According to HSE06, SnPAsO6 (P312, No. 149) (cell parameters taken from SnVAsO6) (remark: without LO-TO splitting) has a highest zone-center phonon of 880 cm⁻¹.
At the HSE06 level, Ga4AlBN6 (R3, No. 146) (pressure: 8 GPa) (remark: without LO-TO splitting) shows a highest zone-center phonon of 840 cm⁻¹.
According to PBEsol, In2AlBSb4 (Amm2, No. 38) (remark: without LO-TO splitting) has a highest zone-center phonon of 470 cm⁻¹.
At the PBEsol level, Ti6Nb2VZn3 (Cmmm) (+1.2% biaxial strain in the (001) plane) (remark: without LO-TO splitting) shows a highest zone-center phonon of 252 cm⁻¹.
At the PBEsol level, Cd3Pb2STe4 (R3m) (remark: without LO-TO splitting) shows a highest zone-center phonon of 177 cm⁻¹.
According to r2SCAN, NiAgCu3 (Imm2) (remark: without LO-TO splitting) has a highest zone-center phonon of 259 cm⁻¹.
At the PET-MAD-S 1.6 (machine-learned potential) level, TiTaZnC (R3m) (remark: without LO-TO splitting) shows a highest zone-center phonon of 669 cm⁻¹.
According to r2SCAN, Ag2InGaSe2Te2 (C2) (+1% biaxial strain in the (001) plane) (remark: without LO-TO splitting) has a highest zone-center phonon of 217 cm⁻¹.
According to r2SCAN, Mg6HfO8 (Fm-3m) (remark: without LO-TO splitting) has a highest zone-center phonon of 698 cm⁻¹.
According to PET-OMat-S+D3(BJ) (machine-learned potential), Hg4ZnSe2Te3 (R3m, No. 160) (remark: without LO-TO splitting) has a highest zone-center phonon of 177 cm⁻¹.
According to PBEsol, aluminum niobate (Pnc2, No. 30) (remark: without LO-TO splitting) has a highest zone-center phonon of 865 cm⁻¹.
At the HSE06 level, LiGaS2 (I-42d) (remark: without LO-TO splitting) shows a highest zone-center phonon of 375 cm⁻¹.
According to PBEsol, Zr2Mo3Ir (R-3m) (+3% shear strain between [11-20] and [1-100]) (remark: without LO-TO splitting) has a highest zone-center phonon of 308 cm⁻¹.
At the PBEsol level, Zr3MoPt2Si3 (Amm2) (remark: without LO-TO splitting) shows a highest zone-center phonon of 372 cm⁻¹.
According to r2SCAN, CuNbO3 (C2/m, No. 12) ((001)-plane biaxial strain: -2%) (remark: without LO-TO splitting) has a highest zone-center phonon of 891 cm⁻¹.
At the PBEsol level, FrBrCl (C2/m, No. 12) (pressure: 3 GPa) (remark: without LO-TO splitting) shows a highest zone-center phonon of 263 cm⁻¹.
At the PBEsol level, GaScIn2N4 (Cm, No. 8) ((100)-plane biaxial strain: -1%) (remark: without LO-TO splitting) shows a highest zone-center phonon of 609 cm⁻¹.
According to PBEsol, In3Ga2P5 (I-4m2, No. 119) (remark: without LO-TO splitting) has a highest zone-center phonon of 353 cm⁻¹.
According to HSE06, YCrF6 (R-3, No. 148) ((0001) in-plane biaxial strain of -4.5%, no out-of-plane cell relaxation) (remark: without LO-TO splitting) has a highest zone-center phonon of 636 cm⁻¹.
At the SevenNet-0 (machine-learned potential) level, RbScS2O8 (P-3m1) (remark: without LO-TO splitting) shows a highest zone-center phonon of 1212 cm⁻¹.
At the MACE-MPA-0 (machine-learned potential) level, alpha-tungsten carbide (shear strain of +4.5% between the [0001] and [11-20] directions) (remark: without LO-TO splitting) shows a highest zone-center phonon of 633 cm⁻¹.
At the r2SCAN level, BaPt2Zn2 (I4/mmm, No. 139) (pressure: 1 GPa) (remark: without LO-TO splitting) shows a highest zone-center phonon of 172 cm⁻¹.
According to r2SCAN, Mg2ZnCdPt2O8 (Imm2, No. 44) (uniaxial strain ∥ [010]: +1%) (remark: without LO-TO splitting) has a highest zone-center phonon of 680 cm⁻¹.
According to PBEsol, stannite Cu2HgSiTe4 (I-42m) (remark: without LO-TO splitting) has a highest zone-center phonon of 349 cm⁻¹.
At the LDA level, rocksalt gallium telluride ((001)-plane biaxial strain: +1.5%) (remark: without LO-TO splitting) shows a highest zone-center phonon of 111 cm⁻¹. Measurements on unstrained GaTe (monoclinic, C2/m) find a highest zone-centre phonon of 283.8 cm⁻¹ (angle-resolved polarized Raman).
According to r2SCAN, ZrTa2Rh9 (P-3m1, No. 164) (uniaxial strain ∥ [11-20]: +1%) (remark: without LO-TO splitting) has a highest zone-center phonon of 249 cm⁻¹.
At the PET-OMat-S (machine-learned potential) level, Ba4Mg2AgAuSn4 (Imm2, No. 44) (remark: without LO-TO splitting) shows a highest zone-center phonon of 248 cm⁻¹.
According to PBEsol, Gd2Mn2Si5Ge (Amm2, No. 38) (remark: without LO-TO splitting) has a highest zone-center phonon of 458 cm⁻¹.
According to PBEsol, MgBe2Sb2 (P-3m1, No. 164) (remark: without LO-TO splitting) has a highest zone-center phonon of 428 cm⁻¹.
According to PET-OMat-S (machine-learned potential), Ag2CdGeSe3Te (Cm) (-0.8% biaxial strain in the (010) plane) (remark: without LO-TO splitting) has a highest zone-center phonon of 242 cm⁻¹.
According to PBEsol, Sr4SSe3 (R-3m, No. 166) (remark: without LO-TO splitting) has a highest zone-center phonon of 237 cm⁻¹.
According to r2SCAN, Ba2RuTlO6 (Fm-3m, No. 225) (remark: not the ground state; without LO-TO splitting) has a highest zone-center phonon of 744 cm⁻¹.